Calculated properties

At the SCAN+rVV10 level, Mg4ZnSe5 [I-4m2] shows a hole mass (harmonic mean over directions) of 0.579 m_e.
According to SG4, SrZn2PtGe [I4mm] has a density of states within about 0.2 eV of the Fermi level of 0.393 states/eV per atom.
According to MS-B86bl, YScAu2Ge2 [P3m1] (+1.6% biaxial strain in the (0001) plane) (remark: doubtful: the average over energy may be far from the value at the Fermi level itself, and can even change the other way) has a density of states within about 0.2 eV of the Fermi level of 0.219 states/eV per atom.
According to r2SCAN, Ca2LaNbO6 [R3] (+2% biaxial strain parallel to (0001)) has an energy relative to the unstrained cell of 8.777 meV/atom and a mean in-plane stress, positive in tension of 4.806 GPa.
At the PBEsol+DMFT level, L12 MnPt3 [Pm-3m] (+1.6% biaxial strain in the (110) plane) shows a largest lasting moment of a d shell in the paramagnet of 3.995 μB and a largest instantaneous moment of a d shell of 4.096 μB.
According to rMS-RPBEl, HfGa3 [Fmmm] has a volume of 16.8 Å³ per atom. In the lab, HfGa3 (I4/mmm) shows a volume of 17.01 Å³/atom (diffraction).
At the AM05 level, Cd3ZnSe4 [P-43m] shows a volume of 27.0 Å³ per atom.
At the HSE06 level, Sn2Cu [C2/c] shows a calculated band gap of 0.00 eV.
At the r2SCAN level, Ba2RuZnO6 [Fm-3m] (+1% strain applied along the [111] axis) (remark: not the ground state) shows a lattice constant a of 8.081 Å, a density of 6.760 g/cm³, a mean distance to the nearest neighbour of 2.131 Å, a shortest distance from O to its first shell of neighbours of 1.929 Å, a longest distance from O to its first shell of neighbours of 2.111 Å and a mean transverse strain of -0.247 %.
According to r²SCAN+D3(BJ)-ATM, rock salt SrO [Fm-3m] (-1.6% biaxial strain parallel to (001)) has a volume of 16.6 Å³ per atom. Experimentally, unstrained SrO (Fm-3m) has a volume of 17.19 Å³/atom (298 K, diffraction).
According to DD-r²SCANH, Zn4SSeTe2 [Cm] (+1.5% uniaxial strain along [010]) has a calculated smallest direct gap of 1.601 eV.
According to PBEsol, B4P2AsSb [P3m1] has a volume of 13.5 Å³ per atom.